{"compound": "Mo1 S1 Se3 W1", "space_group": "Pmn2₁", "method": "HSE06", "theoretical band-gap energy [eV]": 1.28}
{"compound": "Pb5Sb", "space_group": "R32", "system": "(10-10) surface, 3.4 Å film", "method": "PBEsol", "theoretical band-gap energy [eV]": 0.00}
{"compound": "Pt1 S1 Se5 Sn2", "space_group": "Cm", "system": "2D sheet, 1 layer", "method": "HSE06", "theoretical band-gap energy [eV]": 2.23}
{"compound": "Al1 Ga2 In1 P4", "space_group": "Cm", "system": "(0 1 0) surface, 4.0 Å film", "method": "HSE06@PBE", "theoretical band-gap energy [eV]": 2.78}
{"compound": "cubic diamond (C)", "method": "PBE", "theoretical band-gap energy [eV]": 4.13, "experimental value": "band gap = 5.5 eV (diamond, 298 K)"}
{"compound": "Al4 As2 In1 P3", "space_group": "Cm", "system": "(0 1 0) surface, 4.0 Å film", "method": "PBE+D4", "theoretical band-gap energy [eV]": 2.08}
{"compound": "ZnCdO2", "space_group": "P-4m2", "method": "WC", "remark": "doubtful: so small a gap may close between the k-points", "theoretical band-gap energy [eV]": 0.03}
{"compound": "Ag1 Br6 In1 K2", "space_group": "Fm-3m", "method": "HSE06", "theoretical band-gap energy [eV]": 1.15}
{"compound": "hcp Fe", "space_group": "P63/mmc", "system": "(0001) surface, 3.8 Å film", "method": "PBEsol", "remark": "doubtful", "theoretical band-gap energy [eV]": 0.00, "experimental value": "bulk Fe (Im-3m): band gap = 0 eV (a metal, no gap)"}
{"compound": "zinc blende HgSe", "system": "(1 1 0) surface, 10.9 Å film", "method": "WC", "theoretical band-gap energy [eV]": 0.28, "experimental value": "bulk HgSe (F-43m): band gap = 0.0 eV (zero-gap material)"}
{"compound": "TiPI", "space_group": "P3m1", "method": "LDA", "theoretical band-gap energy [eV]": 0.56}
{"compound": "CdCl2-type CoCl₂", "space_group": "R-3m", "method": "WC", "theoretical band-gap energy [eV]": 0.18, "experimental value": "optical gap = 3.35 eV (single crystal, charge-transfer absorption edge)"}
{"compound": "AlInGaPSb2", "space_group": "C2221", "system": "(110) surface, 5.7 Å film", "method": "PBEsol", "theoretical band-gap energy [eV]": 0.66}
{"compound": "wurtzite AlN", "space_group": "P63mc", "system": "(10-10) surface, 16.2 Å film", "method": "r2SCAN", "theoretical band-gap energy [eV]": 3.26, "experimental value": "bulk AlN (wurtzite, P63mc): band gap = 6.28 eV (300 K)"}
{"compound": "SrTeO3", "space_group": "P21/m", "method": "HSE06", "theoretical band-gap energy [eV]": 2.41}
{"compound": "HfWC", "system": "(11-20) film, about 8 Å thick", "method": "PBE", "theoretical band-gap energy [eV]": 0.00}
{"compound": "C2 Ti1 W1", "space_group": "R-3m", "method": "RPBE", "theoretical band-gap energy [eV]": 0.00}
{"compound": "Heusler FeCo₂Si", "system": "(1 1 0) surface, 3.9 Å film", "method": "PBE", "theoretical band-gap energy [eV]": 0.00}
{"compound": "Li2 O3 Si1", "space_group": "Cmc2₁", "system": "(1 1 0) surface, 4.6 Å film", "method": "PBE", "theoretical band-gap energy [eV]": 4.13}
{"compound": "C1 N2 Nb1 Zr2", "space_group": "Imm2", "system": "(0 1 0) surface, 6.8 Å film", "method": "LDA", "theoretical band-gap energy [eV]": 0.00}
{"compound": "rutile TiO₂", "space_group": "P4₂/mnm", "system": "(1 1 0) surface, 6.5 Å film", "method": "PBEsol", "theoretical band-gap energy [eV]": 2.37, "experimental value": "bulk TiO2 (rutile, P42/mnm): band gap = 3.02 eV (direct)"}
{"compound": "η-AuSn₄", "space_group": "Ccce", "system": "(0 0 1) surface, 6.4 Å film", "method": "PBE", "theoretical band-gap energy [eV]": 0.00}
{"compound": "Al1 As3 Ga3 P1", "space_group": "R3m", "method": "PBE0@PBE", "theoretical band-gap energy [eV]": 2.51}
{"compound": "fluorite-type PtSn₂", "space_group": "Fm-3m", "system": "(1 1 1) surface, 11.2 Å film", "method": "PBEsol", "theoretical band-gap energy [eV]": 0.00}
{"compound": "Cd1 Mg1 S1 Te1", "space_group": "P3m1", "method": "HSE06", "theoretical band-gap energy [eV]": 1.46}
{"compound": "Si4 Ti1 W1", "space_group": "Amm2", "method": "r2SCAN", "theoretical band-gap energy [eV]": 0.00}
{"compound": "ordered Mg₀.₅Zn₀.₅O", "space_group": "P3m1", "system": "(11-20) surface, 6.5 Å film", "method": "HSE06", "theoretical band-gap energy [eV]": 3.86, "experimental value": "Mg0.5Zn0.5O (alloy): band gap = 4.5 eV (film)"}
{"compound": "I2 Sr1", "space_group": "Pnma", "method": "PBE+D3", "theoretical band-gap energy [eV]": 3.81}
{"compound": "Zn10S6Te3Se", "space_group": "P1", "method": "PBEsol", "theoretical band-gap energy [eV]": 1.49}
{"compound": "vacancy-ordered double perovskite Cs₂SnCl₆", "method": "rSCAN", "theoretical band-gap energy [eV]": 3.18, "experimental value": "band gap = 3.9 eV (vacancy-ordered double perovskite)"}
{"compound": "H2 La1 O2 Y1", "space_group": "P4/nmm", "method": "r2SCAN+rVV10", "theoretical band-gap energy [eV]": 2.80}
{"compound": "Br4 Tl1 Y1", "space_group": "Cmmm", "system": "(0 1 0) surface, 15.7 Å film", "method": "HSE06@PBE", "theoretical band-gap energy [eV]": 4.01}